Formula  Symmetry  experimental value  Method  Volume [Å³ per atom]
B₃H₁₂Sc  Fm3̄c  -  r2SCANh  8.8
Co₂CuPd₃Zn₆  P3̄m1  -  PBEsol  12.8
Bi₂O₃  Pc  Bi2O3 (P-421c): volume = 16.88 Å³/atom (diffraction)  r²SCAN  16.8
Al₅Fe₃  P4/mmm  -  r²SCAN  12.5
GeScTa₆  Pmmm  -  r²SCAN  18.0
Ag₂O₂Te  P2₁/m  -  r2SCAN+rVV10  18.8
MnO₆SrW  Pmmm  -  r2SCAN+U  12.8
Pb2Ta2O7  Cmc21  -  r²SCAN  14.2
NbP₅Ti₃  Pmmn  -  r2SCAN+rVV10  15.2
La2CuNiO5  C2/m  -  r2SCAN+U  13.0
GeSSi  P222₁  -  r2SCAN+rVV10  23.1
Al₃FeMnSi  P4₂/mnm  -  r²SCAN  12.3